B20 rhodium monosilicide (space group P2_13, no. 198) | r²SCAN | rigidity modulus: 95 GPa | Young modulus: 253 GPa
GeSi2O6 (space group C2) | r²SCAN | V/N: 12.9 Å^3/atom
YGe3 (041) surface (space group Cmcm, no. 63) | GGA-PBEsol | vacuum work function: 4.26 eV
Ag3Zr2 (110) surface (space group P4/nmm, no. 129) | r²SCAN | E_surf: 1.44 J m⁻²
MgCdZn2Te4 (space group I-4), temperature: 900, bands: hse06, carriers: electrons, doping: 19 | AMSET without the carriers' screening of phonons (r2SCAN's bands fitted to HSE06's, with spin-orbit coupling) | relative contribution of polar optical phonons to electron scattering in the pure crystal at 900 K: 93 % | electron POP scattering rate at 900 K (undoped crystal): 96.7 per ps | electrical conductivity at an electron concentration of 10¹⁹ cm⁻³ and 900 K (AMSET): 125 S/cm | n-type Seebeck coefficient S (10¹⁹ cm⁻³, 900 K, AMSET): -201 μV/K
Ga3InN4 (space group Cm, no. 8) | HSE06 | calculated smallest valence-to-conduction band separation at the same k-point: 2.21 eV | crystal density: 6.39 g/cm³ | energy above the convex hull of competing phases: 72 meV/atom; vs lab value: In0.25Ga0.75N (alloy, wurtzite, P63mc): band gap 2.71 eV (film, spectroscopic ellipsometry)
2H-SiC (space group P63mc) | at 0 K, r2SCAN | largest linear electro-optic coefficient at constant strain: 0.55 pm/V | maximum ratio of clamped n³r to the dielectric constant in the field direction: 0.90 pm/V | constant-strain EO figure of merit n³r in the most favorable direction: 9.7 pm/V
Al3AuNb3 (space group Cmcm, no. 63) | r²SCAN | net spin moment: 0.00 μ_B/atom
Pt5InP (space group P4/mmm) | r²SCAN | V/N: 15.8 Å^3/atom
Fe4B (space group Pm-3m, no. 221) | r²SCAN | net spin moment: 2.15 μ_B/atom; vs lab value: Fe4B (amorphous): saturation moment per atom 1.66 μB
AgCuCdSiTe4 (space group I-4), temperature: 300 | GGA-PBEsol | c-axis lattice thermal conductivity at 300 K (BTE, PBEsol): 2.22 W/(m·K)
AlCl3 (aluminium trichloride) (space group C2/m, no. 12) | r2SCAN+rVV10 | crystal density: 2.51 g/cm³ | energy above the convex hull of competing phases: -531 meV/atom | atomization energy per atom: 3.78 eV per atom; vs lab value: density 2.44 g/cm³ (288 to 298 K), cohesive energy 1395.6 kJ/mol (298 K, standard enthalpy of atomisation)
Sc2AsSe (space group R-3m) | r²SCAN | rms Fermi velocity: 6.09 10⁵ m/s | a-axis plasma energy ħω_p: 4.65 eV | b-axis plasma frequency: 4.65 eV | Drude plasma frequency for E ∥ c: 4.09 eV
Ba2CaTeO6 (space group Fm-3m), (111) surface | r²SCAN | E_surf: 1.22 J m⁻²
InAu2Zr2 (space group P4/mbm, no. 127) | r²SCAN | ΔEf: -0.57 eV per atom
AgPN2 (space group I-42d) | r²SCAN | optical dielectric constant calculated with r2SCAN: 5.52